crystal, space group, case, measured, method, volume [Å³ per atom]
tetragonal NiCu2Zn, "P4/mmm, no. 123", -, volume 12.01 Å³/atom (diffraction), DFT-r2SCAN, 11.5
trigonal GeSi5, "P3m1, no. 156", (0001)-plane biaxial strain: +0.75%, -, Tersoff (force field), 20.7